Computed values

Within optB88-vdW, Sc3Ti3In2 in Amm2, orthorhombic is found to have a net magnetization of 0.27 μB per atom.

Zn4InGaO7 in P6_3/mmc, hexagonal was studied in RS-DDH, where its calculated direct gap Eg,dir equals 3.422 eV.

ZrRu4Al3 in P4/mmm, tetragonal was studied in r2SCAN+rVV10, where its D(E) averaged from about 0.2 eV below to about 0.2 eV above EF equals 0.689 states/eV per atom.

Sc2NaCuO4 in R-3m, rhombohedral (SL with (m, n) = (2, 2)) was studied in HSE06 hybrid DFT, where its mass per unit volume equals 3.689 g/cm3, its average distance from each atom to its closest neighbor equals 2.008 Å, its unit cell dimension a equals 3.225 Å, its lattice parameter c equals 72.10 Å, its average distance from Cu to its 2 nearest neighbors equals 1.838 Å and its average distance from Na to its 2 nearest neighbors equals 2.102 Å.

Within r2SCAN meta-GGA, Fe3GaAl2 in P4/mmm, tetragonal (remark: doubtful: it relaxed to a cell whose proportions differ from the given one's by over 8%) is found to have a lowest ω_opt(Γ) (< 0 if imaginary) of 100.8 cm^-1.

Within r2SCAN meta-GGA, KAgSnCl6 in P312, trigonal is found to have a calculated band-gap energy of 2.15 eV.

Pb5Se4Te in C2/m, monoclinic (+0.75% [001] uniaxial strain) was studied in HSE06 hybrid DFT, where its calculated direct gap Eg,dir equals 0.881 eV, its total energy per atom referenced to zero strain equals 0.249 meV/atom and its uniaxial normal stress (compression negative) equals 0.354 GPa.

Within WC, BaSrAuAs in F-43m, cubic is found to have a conduction-band effective mass of 0.13 m0.

Rb2Ca2SbBi in P4mm was studied in r2SCAN meta-GGA, where its ΔHf equals -0.95 eV per atom.

AlCo6P4 in P-6m2, hexagonal was studied in HSE06 hybrid DFT, where its D(E) averaged from about 0.4 eV below to about 0.4 eV above EF equals 0.379 states/eV per atom.

MgHg2MnTe4 in P-4m2, tetragonal was studied in PET-OMat-S (machine-learned potential) (remark: not the ground state), where its average volume per atom equals 34.9 Å³/atom.

Within GGA-PBEsol, Ti2NbSi2 in P4/mbm, tetragonal is found to have a lowest ω_opt(Γ) (< 0 if imaginary) of 119.0 cm^-1, a phonon contribution to the basal-plane electrical resistivity at 300 K of 18.55 micro-ohm cm, a ρph(300 K) along c of 12.47 micro-ohm cm, an electron-phonon coupling constant λ of 0.193 and an electron MFP at 300 K of 10.92 nm.

BaMgBiBr in R-3m was studied in GGA-PBEsol, where its ΔHf equals -1.28 eV per atom.

As measured, unstrained CrPt3 (Pm-3m) has a volume of 14.52 Å³/atom (diffraction). L12 CrPt3 in Pm-3m, cubic (-1.5% equibiaxial strain in (001)) was studied in PET-OMat-S (machine-learned potential), where its average volume per atom equals 14.7 Å³/atom.

Within BLYP, Y2PtIn in P4/mmm is found to have a D(E) averaged from about 0.2 eV below to about 0.2 eV above EF of 0.637 states/eV per atom.

Ba2LaRuO6 in P-1 was studied in HSE06 hybrid DFT (remark: not the ground state), where its lowest ω_opt(Γ) (< 0 if imaginary) equals 43.47 cm^-1.

Ba2SrPbSe4 in P2/m, monoclinic (+0.75% equibiaxial strain in (001)) was studied in r2SCAN meta-GGA, where its unit cell dimension a equals 7.929 Å, its b-axis lattice constant equals 4.590 Å, its lattice parameter c equals 7.852 Å, its mass per unit volume equals 5.466 g/cm3, its average distance from each atom to its closest neighbor equals 3.197 Å and its shortest Ba nearest-neighbour distance equals 3.285 Å.

CaAl2B2O7 in R32, rhombohedral (2 GPa) was studied in TASK, where its calculated direct gap Eg,dir equals 7.671 eV.

CuAgCoBr4 in I-4 was studied in r2SCAN meta-GGA (remark: doubtful), where its reciprocal of the direction-averaged inverse hole effective mass equals 2.578 m0.

Within r2SCAN-L, RbRhSe2 in R-3m, rhombohedral is found to have a reciprocal of the direction-averaged inverse hole effective mass of 1.197 m0.

Pb3Sn3Se2Te4 in C2/m, monoclinic was studied in r2SCAN meta-GGA, where its calculated direct gap Eg,dir equals 0.354 eV.

Within HSE06 hybrid DFT, Cd3Hg2S5 in R3m, rhombohedral (-1% [0001] uniaxial strain) is found to have a unit cell dimension a of 4.186 Å, a lattice parameter c of 50.56 Å, a mass per unit volume of 5.836 g/cm3, an average distance from each atom to its closest neighbor of 2.549 Å, a shortest Hg nearest-neighbour distance of 2.556 Å and a maximum distance from Hg to its first-shell neighbors of 2.561 Å.

Experiment gives AlNbO4 (C2/m) a static permittivity of 12 (ceramic, at microwave frequency). AlNbO4 in I41md was studied in GGA-PBEsol, where its static εr equals 93.2.

Within GW (G0W0 from HSE06), LiZn2InO4 in I-42m, tetragonal is found to have a calculated band-gap energy of 3.29 eV.